Computed values

| compound | symmetry | case | functional | remark | mean atomic volume [Å³ per atom] | experiment |
|---|---|---|---|---|---|---|
| CsYCdI6 | No. 149 | - | PBEsol | - | 48.6 | - |
| BaSrCa2As2O | I4mm | - | PBEsol | - | 25.1 | - |
| AlBN2 | Pmn21 | at 8 GPa | PET-OMat-S (machine-learned potential) | - | 7.9 | - |
| FrK3Br4 | No. 65 | - | PBEsol+D4+SOC | - | 37.8 | - |
| ScRuCo2C | No. 123 | - | HSE06 | doubtful | 12.1 | - |
| Ir5LiAl4 | No. 123 | - | r2SCAN | - | 13.1 | - |
| Pd2RhAl | No. 123 | - | HSE06 | - | 14.1 | - |
| Ba4N2HI | R-3m | - | PBEsol | - | 26.7 | - |
| CdHg3SeTe3 | No. 38 | - | PBEsol+D3(BJ) | - | 31.7 | - |
| Ti2Mo2S5Te3 | No. 156 | uniaxially strained by +2.25% along [1-100] | r2SCAN+D3(BJ) | - | 21.4 | - |
| Te2AsPCl2 | Pm | - | r2SCAN+D3(BJ) | - | 26.6 | - |
| BaSrCd4N4 | C2/m | - | GAM | - | 18.8 | - |
| WMoS2Se2 | No. 187 | - | HSE06+D3(BJ) | - | 17.8 | - |
| KNCO | R3m | - | r2SCAN | - | 19.7 | - |
| Cd4SSe3 | R3m | +1% biaxial strain in the (0001) plane | r2SCAN | - | 28.3 | - |
| palladium(IV) fluoride | No. 109 | - | PET-MAD-S 1.6 (machine-learned potential) | - | 12.7 | PdF4 (Fdd2): volume = 12.57 Å³/atom (diffraction) |
| orthorhombic ZnSiN2 | Pna21 | -0.5% biaxial strain in the (001) plane | PBEsol | - | 10.2 | - |
| fluorite-type PtSn2 | No. 225 | +1% isotropic strain within the (111) plane | optB88-vdW | - | 24.5 | unstrained PtSn2 (Fm-3m): volume = 22.25 Å³/atom (diffraction) |
| beta-molybdenum digermanide | - | uniaxially strained by +1.6% along [001] | r2SCAN | - | 15.2 | unstrained MoGe2 (Pnma): volume = 15.65 Å³/atom (diffraction) |
| SrCaO2 | No. 141 | uniaxially strained by -1.5% along [110] | MACE-MPA-0 (machine-learned potential) | - | 15.7 | - |
| Ti3GaN4 | No. 221 | - | PBEsol | - | 9.5 | - |
| Ba2SnF6 | No. 71 | - | r2SCAN+rVV10 | - | 18.4 | - |
| Mo4Al | No. 87 | - | r2SCAN+SOC | - | 15.4 | - |
| PbSn3Te3Se | Amm2 | - | MS-PBEl | - | 31.5 | - |
| zinc metatitanate | No. 2 | +2% isotropic strain within the (001) plane | PBEsol | - | 14.3 | - |
| AlB2N3 | P3m1 | at 3 GPa | r2SCAN0 | - | 7.2 | - |
| Ti3AuRh2 | No. 123 | - | r2SCAN | - | 15.5 | - |
| 1T-niobium(IV) telluride | No. 164 | at 2 gigapascals | optB88-vdW | - | 27.2 | NbTe2 (C2/m) at ambient pressure: volume = 26.20 Å³/atom (diffraction) |
| AlBiO4 | No. 65 | - | LDA | - | 11.0 | - |
| BaSr3Ni4Si4 | No. 107 | at 1 gigapascals | PET-MAD-S 1.6 (machine-learned potential) | - | 23.7 | - |
| B4AsN3 | No. 215 | - | MACE-MPA-0+D3(BJ) (machine-learned potential) | - | 7.7 | - |
| In4N3As | P3m1 | - | HISS | - | 17.7 | - |